Calculated properties

CdCl2-type NiCl2 [R-3m] by PBE+D3 (remark: D3 may have made this false) -> volume per atom 19.6 A^3/atom [measured: volume = 20.31 Å³/atom (diffraction)]
ZnBr2 [No. 142] by DFT (PBEsol) -> volume per atom 31.1 A^3/atom [measured: volume = 29.42 Å³/atom (diffraction)]
B1 CaS by vdW-DF2 -> volume per atom 24.1 A^3/atom [measured: volume = 23.03 Å³/atom (diffraction)]
tetragonal PdS by r2SCAN meta-GGA -> volume per atom 17.4 A^3/atom [measured: volume = 17.07 Å³/atom (diffraction)]
CsYZnSe3 [Cmcm] by PBE+D3 -> volume per atom 29.4 A^3/atom [measured: volume = 29.82 Å³/atom (153 K, diffraction)]
Au2Zr [No. 139] by rev-vdW-DF2 -> volume per atom 18.7 A^3/atom
rutile ZnF2 [P42/mnm] by PBE0 -> volume per atom 11.7 A^3/atom [measured: volume = 11.56 Å³/atom (293 K, diffraction)]
θ-Fe4Al13 [C2/m] by revTPSS -> volume per atom 14.0 A^3/atom
perovskite RhLaO3 by PBE+D3 -> volume per atom 12.5 A^3/atom [measured: volume = 12.43 Å³/atom (294 K, diffraction)]
Ni2TiSn [Fm-3m] by vdW-DF3-opt2 -> volume per atom 14.0 A^3/atom [measured: volume = 14.11 Å³/atom (diffraction)]
Li2B4O7 [I41cd] by r2SCAN meta-GGA -> volume per atom 9.0 A^3/atom [measured: volume = 8.89 Å³/atom (diffraction)]
Gd2O3 [Ia-3] by HSE06+D3 -> volume per atom 15.3 A^3/atom [measured: volume = 15.70 Å³/atom (diffraction)]